Simulation summary

* Cs2Zn3N2S (P6/mmm): PET-OMat-S (machine-learned potential) formation energy -0.15 eV/atom
* rock-salt vanadium nitride (Fm3̄m, No. 225): r2SCAN (remark: doubtful: it includes the strain energy of another functional's geometry) formation energy -1.16 eV/atom [experiment: formation enthalpy -217.2 kJ/mol (298 K)]
* PbCrSi (C2, No. 5): LDA (remark: doubtful: it includes the strain energy of another functional's geometry) formation energy 0.36 eV/atom
* SiZr2GeO8 (P-4m2): MACE-MPA-0 (machine-learned potential) formation energy -2.54 eV/atom
* SrTiRu₆Si₄ (P6/mmm, No. 191): PBE (remark: doubtful: it includes the strain energy of another functional's geometry) formation energy -0.31 eV/atom
* ScGaAlN3 (P3m1): MACE-MPA-0 (machine-learned potential) formation energy -1.04 eV/atom
* CoRu3Ge2Si2 (Pm): WC (remark: doubtful: it includes the strain energy of another functional's geometry) formation energy -0.40 eV/atom
* ordered LaAl₁.₅In₀.₅ (Pmm2, No. 25): PBEsol formation energy -0.47 eV/atom
* Sr₂ZrGeS₆ (P3̄m1, No. 164): PBE formation energy -1.29 eV/atom
* LiMnSn₂F₁₁ (C2/m, No. 12): PBE+U formation energy -2.89 eV/atom
* CdPbSn (Fmmm): LDA formation energy 0.05 eV/atom
* NbSiC₂ (P3m1, No. 156), P3m1 order with 25% unlike pairs: optB88-vdW (remark: doubtful: it includes the strain energy of another functional's geometry) formation energy -0.01 eV/atom
* BeGeSb₂ (P3m1, No. 156): PET-OMAD-S (machine-learned potential) formation energy 0.11 eV/atom
* AlCdInO₄ (R3m, No. 160): MACE-MPA-0+D3(BJ) (machine-learned potential) formation energy -2.09 eV/atom
* ScB₂N₃ (R32, No. 155): rVV10 formation energy -0.92 eV/atom
* FeCoSn₂ (P6/mmm, No. 191): MACE-MPA-0 (machine-learned potential) formation energy -0.07 eV/atom
* ordered In₁.₅Al₁.₅As₁.₅Sb₀.₅Bi (Cm, No. 8): PBE+D3(BJ) (remark: doubtful: it includes the strain energy of another functional's geometry) formation energy -0.02 eV/atom
* ordered In₀.₅Al₀.₅N (I4̄2d, No. 122): r2SCAN formation energy -0.87 eV/atom
* ordered Ba₀.₅Sr₀.₅HfO₃ (Fm3̄m, No. 225): PBEsol (remark: doubtful) formation energy -3.46 eV/atom
* Sr2HfTiO6 (P4/mcc): rSCAN (remark: doubtful: it includes the strain energy of another functional's geometry) formation energy -3.60 eV/atom
* CdMnSSe (R3m, No. 160): r2SCAN (remark: doubtful: it includes the strain energy of another functional's geometry) formation energy -0.82 eV/atom
* palladium(II) selenide (P6₃/mmc, No. 194): PBEsol formation energy -0.30 eV/atom
* Li₂AgPb (F4̄3m, No. 216): rev-vdW-DF2 formation energy -0.25 eV/atom
* 2H-silicon carbide, started as wurtzite: WC (remark: doubtful: it includes the strain energy of another functional's geometry) formation energy -0.28 eV/atom [experiment: SiC (F-43m): formation enthalpy -73.1 kJ/mol (give or take 0.033, at 298 K)]